Simulation summary

Co$_2$WSi$_3$ (P$\bar{4}$m2, tetragonal)
functional: DFT-PBEsol
volume: 13.3 Å³/atom

carbon (C) (R$\bar{3}$m, rhombohedral)
functional: vdW-DF3-opt1
volume: 8.9 Å³/atom
expt.: C (Fd-3m): volume 5.67 Å³/atom (293 K, diffraction)

gadolinium trihydride (GdH$_3$) (P6$_3$/mmc, hexagonal)
functional: DFT-r2SCAN
volume: 10.0 Å³/atom
expt.: GdH3 (P-3c1): volume 10.13 Å³/atom (diffraction)

ordered Al$_{0.8}$Ga$_{0.2}$As (I$\bar{4}$, tetragonal)
functional: PBEsol+D3
volume: 22.9 Å³/atom

W$_5$Co (Cmmm, orthorhombic)
functional: PET-OMat-S (machine-learned potential)
volume: 15.4 Å³/atom

Ni$_2$GeS$_4$ (Fd$\bar{3}$m, cubic), +1.5% (001) biaxial strain
functional: DFT-HSE06
remark: doubtful: the cells may differ in a second way, such as a distortion that only some of them made, so their differences needn't come from the stated change
volume: 16.1 Å³/atom

AgAu$_5$In$_4$Sb$_4$ (P$\bar{1}$, triclinic), +1% (100) biaxial strain
functional: DFT-PBEsol
volume: 23.6 Å³/atom

Hf$_2$ZrSiO$_8$ (P$\bar{4}$2m, tetragonal)
functional: SevenNet-0 (machine-learned potential)
volume: 10.7 Å³/atom